First-principles data

monoclinic AgNa3Te4O14 [C2/m, no. 12] by HSE06 hybrid DFT (remark: doubtful: it includes the strain energy of another functional's geometry) => ΔH_mix relative to Ag2Te2O7 (Imma) and Na2Te2O7 (Imma) -4.482 meV per atom
trigonal In2Cu2AgNi [P3m1, no. 156], (11-20) surface, film thickness 4.4 Å by PET-OMat-S (machine-learned potential) => specific surface energy 0.78 J m-2
orthorhombic Cu2CaO4 [Pmna, no. 53] by SCAN+rVV10 => computed largest energy gap near the Fermi level 1.213 eV, computed ε(lowest unoccupied) − ε(highest occupied) 1.213 eV
monoclinic VZrO4F [C2/m, no. 12], v_F^0 defect, 28-atom supercell by r2SCAN meta-GGA => cell spin magnetic moment 1 μ_B, max. atomic spin moment ms 0.324 μ_B
orthorhombic Au4Ba3 [Immm, no. 71], (100) surface, film thickness 10.9 Å by r2SCAN meta-GGA => average DOS within approximately ±0.2 eV of the Fermi level 0.625 states/eV per atom
hexagonal Sc3O [P6_322, no. 182], (11-20) surface, film thickness 13.9 Å by HSE06 hybrid DFT => E_vac − EF 2.91 eV
monoclinic TlBC4N4 [C2/c, no. 15], Si_C defect, 1/16 substitution by PET-OMat-S (machine-learned potential) => substitution energy E_sub 1.74 eV
tetragonal HfBaN2 [P4/nmm, no. 129] by mTASK => computed largest energy gap near the Fermi level 2.245 eV, computed ε(lowest unoccupied) − ε(highest occupied) 2.245 eV [lab value: band gap = 2.17 eV (polycrystal, optical absorption edge)]
monoclinic WMg3O6 [P2_1/c, no. 14], Ta_W defect, 1/4 substitution by DSH (remark: doubtful: the k-mesh, or the interpolation on it, may be too coarse) => computed ε(lowest unoccupied) − ε(highest occupied) 0.574 eV
orthorhombic Sn2CoCe2La4 [Amm2, no. 38] by r2SCAN meta-GGA (remark: doubtful: it includes the strain energy of another functional's geometry) => formation enthalpy -0.35 eV/atom
monoclinic AgRbSe3 [C2/c, no. 15] by r2SCAN meta-GGA => a 6.597 angstrom, unit cell dimension b 12.24 angstrom, c lattice constant 7.857 angstrom
Mo3SnS7Te [P3m1], V substituting for Mo (site 1 of 3), 1 in 9 by HSE06 hybrid DFT => average DOS within approximately ±0.4 eV of the Fermi level 0.089 states/eV per atom